First-principles data

PET-OMat-S (machine-learned potential) gives Ca6SnBiN2 (#225) a formation energy per atom of -0.9 eV per atom.
DFT-LDA predicts that CoZnO2 (#156) (-1% biaxial strain in the (0001) plane) (remark: not the ground state) has a net magnetic moment μ of 0.6 μB per atom.
DFT (PBE) gives ordered Hf0.5Zr0.5GeO4 (#82) (+3% biaxial strain in the (001) plane) a volume per atom of 11 Å3/atom.
SCAN gives AlH2F (#123) a formation energy per atom of -1.3 eV per atom.
r2SCAN meta-GGA gives CoNi2B3 (Amm2) a volume per atom of 8 Å3/atom.
EAM (force field) gives D022 titanium trialuminide (remark: doubtful: it relaxed to a cell whose proportions differ from the given one's by over 8%) a volume per atom of 17 Å3/atom.
SevenNet-l3i5 (machine-learned potential) gives SrAl2ZrO6 (#121) (remark: without LO-TO splitting) a highest phonon wavenumber at q = 0 (without LO–TO splitting) of 720 cm⁻¹.
r2SCAN meta-GGA gives SnSi3C2Ge2 (Pm) an electronic density of states near the Fermi level (within about 0.2 eV) of 0.035 states/eV per atom.
DFT (PBEsol) gives RbMnTe2 (#119) a length of lattice vector a of 4.320 Å, a cell parameter along the c axis of 14.18 Å, a mass density of 4.966 g/cm³, a nearest-neighbor distance averaged over all atoms of 2.873 Å, a d_min(Te–first shell) of 2.593 Å and a d_max from Te to its first coordination shell of 2.593 Å. In experiments on RbMnTe2 (I-4m2), a = 4.539, c = 15.055 Å (single crystal, single-crystal X-ray diffraction).
r2SCAN meta-GGA predicts that HfWO5 (Pmn21) has an electron effective mass of 0.83 m_0.
DFT (PBEsol) gives SbFeO2F2 (#15) (+1% biaxial strain in the (100) plane) a volume per atom of 13 Å3/atom. In the lab, unstrained SbFeO2F2 (C2/c) shows a volume of 13.15 Å³/atom (293 K, diffraction).
PBEsol+D3(BJ) gives L10 CuAu (P4/mmm) (remark: doubtful) an average Fermi velocity of 9.229 10⁵ m/s.
DFT (PBE) gives CoPdSi2 (#11) an electronic density of states near the Fermi level (within about 0.2 eV) of 0.323 states/eV per atom.
optB86b-vdW predicts that a 2D form of CrNbSe4 has an electronic density of states near the Fermi level (within about 0.2 eV) of 0.429 states/eV per atom, a spin polarization near the Fermi level of 10.68 % and a largest local magnetic moment (spin contribution) of 2.578 Bohr magnetons.
DFT (PBE) predicts that CoNiGeSi (Pm) (-1% biaxial strain in the (001) plane) has an electronic density of states near the Fermi level (within about 0.4 eV) of 0.416 states/eV per atom, a strain energy of 2.064 meV/atom and an average in-plane stress (tensile positive) of -2.649 GPa.
MACE-MPA-0+D3(BJ) (machine-learned potential) predicts that delta-gallium(II) selenide (+3% biaxial strain in the (0001) plane) has a volume per atom of 26 Å3/atom. In experiments on unstrained GaSe (P63mc), the volume is 24.41 Å³/atom (diffraction).
CHGNet 0.3.0 (machine-learned potential) predicts that a 2D form of GeSSe (+2.4% uniaxial strain in its plane, at right angles to a shortest lattice vector) has a strain energy of 1.179 meV/atom and a σ2D (uniaxial, tensile positive) of 0.167 N/m.
r2SCAN meta-GGA gives alpha-chromium metal (remark: doubtful) an elastic modulus C44 of 108.4 GPa, a Poisson's ratio (Hill) of 0.287, a longitudinal wave velocity of the polycrystalline aggregate of 7.860 km s⁻¹, a polycrystalline transverse sound velocity of 4.297 km s⁻¹ and a θD from elastic constants of 637.6 K. Measurements on Cr (Im-3m) find a C44 of 100 GPa (bcc), a Poisson's ratio of 0.21 (polycrystal, 295 K), a longitudinal speed of sound of 6.608 km/s (polycrystal, 293 K), a transverse speed of sound of 3980 m/s (A2 (bcc), 323 K) and a Debye temperature of 630 K (calorimetric, low-temperature limit).
AM05 gives TiPtSi2 (#47) a calculated energy band gap of 0.0 eV.
DFT (PBEsol) gives SnVGe2 (Pmm2) (on the lattice of SnSiGe2) (remark: doubtful) an electronic density of states near the Fermi level (within about 0.2 eV) of 0.886 states/eV per atom, a spin polarization near the Fermi level of 53.50 % and a largest local magnetic moment (spin contribution) of 0.898 Bohr magnetons.
DFT (PBE) gives Ag2LiCl2Br (P3m1) (+3% biaxial strain in the (0001) plane) an electron effective mass of 0.31 m_0.
HSE06@PBE gives Mg3SnO4 (#65) a calculated energy band gap of 1.2 eV.
DFT (PBE) gives Ti12BCSi4 (#189) (+1.6% biaxial strain in the (0001) plane) a calculated energy band gap of 0.0 eV.
DFT-LDA predicts that ordered PbHf0.5Ti0.5O3 (#123) has a calculated Eg (direct) of 1.616 eV.
DFT (PBEsol) gives ordered TiAl0.5Ga0.5O3 (#146) (+3% biaxial strain in the (0001) plane, other dimensions held) an electronic density of states near the Fermi level (within about 0.2 eV) of 0.477 states/eV per atom, a spin polarization near the Fermi level of 97.03 %, a largest local magnetic moment (spin contribution) of 0.873 Bohr magnetons, a strain energy of 24.17 meV/atom and an average in-plane stress (tensile positive) of 11.96 GPa.
DFT (PBEsol) predicts that ordered Hf0.75Zr0.25O2 (#115) (-0.75% biaxial strain in the (100) plane) (remark: doubtful) has a harmonic mean of the directional hole effective masses of 1.892 m_0.
PBE+D3(BJ) gives ordered Mg0.5Zn0.5O (#156) (P3m1 order with 12% unlike pairs) a total energy minus that of the P3m1 configuration in which 25% of pairs are unlike of 1.035 meV/atom.
r2SCAN+D3(BJ) predicts that orthorhombic antimony(III) selenide (#62) has a length of lattice vector a of 12.01 Å, a length of lattice vector b of 3.986 Å, a cell parameter along the c axis of 11.53 Å, a mass density of 5.783 g/cm³, a nearest-neighbor distance averaged over all atoms of 2.647 Å and a d_min(Sb–first shell) of 2.600 Å. Experiment gives Sb2Se3 (Pnma) a = 11.781, b = 3.977, c = 11.631 Å (powder X-ray diffraction, on the paper's own axes) and a density of 5.81 g/cm³ (orthorhombic, 298 K).
MACE-MPA-0+D3(BJ) (machine-learned potential) gives ordered Ga4Sn0.5Ge0.5O8 (#2) (-2% biaxial strain in the (010) plane) a volume per atom of 11 Å3/atom.
EAM (force field) predicts that Pt2CuAl (#123) (+2.4% uniaxial strain along [001]) (remark: doubtful: it relaxed to a cell whose proportions differ from the given one's by over 8%) has a volume per atom of 14 Å3/atom.
DFT-LDA gives SnSi4C5 (R3m) (+1.5% biaxial strain in the (0001) plane) a volume per atom of 11 Å3/atom.
r2SCAN meta-GGA predicts that Li4Rh3CoO8 (#2) has a net magnetic moment μ of 0.2 μB per atom.